Q: What does PBEsol give for rock-salt tantalum monocarbide (remark: without LO-TO splitting)?
A: The top optical phonon is 566 cm-1.

Task: estimate the MACE-MPA-0 (machine-learned potential) result for ordered Mg0.75Zn0.25O (C2/m) (remark: without LO-TO splitting).
Answer: top optical phonon 524 cm-1

Task: estimate the r²SCAN+rVV10 result for rock-salt TiN (Fm-3m) (+1.5% biaxial strain in the (001) plane) (remark: without LO-TO splitting).
Answer: top optical phonon 546 cm-1

Task: estimate the MACE-MPA-0 (machine-learned potential) result for yttrium borate (Pm-3m) (remark: without LO-TO splitting).
Answer: top optical phonon 606 cm-1

Task: estimate the PBE result for HfO2 (P42/nmc) (-1% biaxial strain in the (001) plane) (remark: without LO-TO splitting).
Answer: top optical phonon 680 cm-1
Experiment gives unstrained HfO2 (P21/c) a highest zone-centre phonon of 773 cm⁻¹ (Raman scattering).

Q: What does MACE-MPA-0 (machine-learned potential) give for InGaPAs (P3m1) (-0.8% biaxial strain in the (0001) plane) (remark: without LO-TO splitting)?
A: The top optical phonon is 301 cm-1.

Task: estimate the PBE result for InAgBa2O4 (P4/mmm) (remark: without LO-TO splitting).
Answer: top optical phonon 628 cm-1

Task: estimate the PBE result for ordered Ga0.5Al0.5P (P-4m2) (-0.5% biaxial strain in the (001) plane) (remark: without LO-TO splitting).
Answer: top optical phonon 426 cm-1

Q: What does MACE-MPA-0 (machine-learned potential) give for Hf2SnBaO6 (Pmm2) (remark: without LO-TO splitting)?
A: The top optical phonon is 689 cm-1.

Q: What does Stillinger-Weber (force field) give for Hg4S2SeTe (P3m1) (remark: without LO-TO splitting)?
A: The top optical phonon is 337 cm-1.

Task: estimate the SevenNet-0 (machine-learned potential) result for NiCoNa2O4 (P-3m1) (remark: without LO-TO splitting).
Answer: top optical phonon 416 cm-1

Q: What does r2SCAN give for wurtzite InSb (P63mc) (remark: without LO-TO splitting)?
A: The top optical phonon is 176 cm-1.
Experimentally, InSb (zincblende, F-43m) has a highest zone-centre phonon of 179.6 cm⁻¹ (300 K, polarized micro-Raman).

Q: What does PBEsol give for tungsten digermanide (I4/mmm) (at 3 GPa) (remark: without LO-TO splitting)?
A: The top optical phonon is 275 cm-1.

Q: What does PBEsol give for Cd2AsCl (P3m1) (+2% uniaxial strain along [0001], other dimensions held) (remark: without LO-TO splitting)?
A: The top optical phonon is 213 cm-1.

Task: estimate the PBEsol result for Sr3NBi (Pm-3m) (remark: without LO-TO splitting).
Answer: top optical phonon 230 cm-1

Q: What does SevenNet-l3i5 (machine-learned potential) give for AgY6Zn (P-6m2) (remark: without LO-TO splitting)?
A: The top optical phonon is 150 cm-1.

Task: estimate the r2SCAN result for TaMn2 (P63/mmc) (remark: without LO-TO splitting).
Answer: top optical phonon 305 cm-1

Q: What does PBEsol give for ordered LiBeAs0.5Sb0.5 (P-6m2) (remark: without LO-TO splitting)?
A: The top optical phonon is 643 cm-1.

Task: estimate the SevenNet-0 (machine-learned potential) result for ordered LiTa0.5Nb0.5PF (P-6m2) (remark: without LO-TO splitting).
Answer: top optical phonon 501 cm-1

Task: estimate the PBEsol+D3 result for LaTeCl (P4/nmm) (remark: without LO-TO splitting).
Answer: top optical phonon 243 cm-1

Task: estimate the MACE-MPA-0 (machine-learned potential) result for NbZrPb2O6 (P4mm) (remark: without LO-TO splitting).
Answer: top optical phonon 635 cm-1

Task: estimate the GFN1-xTB (tight binding) result for 2H-Si0.5Ge0.5 (+2% biaxial strain in the (0001) plane) (remark: without LO-TO splitting).
Answer: top optical phonon 321 cm-1
Experiment gives Si0.5Ge0.5 (diamond-type random alloy, Fd-3m) a highest zone-centre phonon of 490 cm⁻¹ (film, 300 K, Raman scattering).

Q: What does MACE-MPA-0 (machine-learned potential) give for Ba2MnVO6 (P4/mmm) (remark: without LO-TO splitting)?
A: The top optical phonon is 608 cm-1.

Q: What does PBEsol give for HfSi3C4 (R3m) (remark: without LO-TO splitting)?
A: The top optical phonon is 873 cm-1.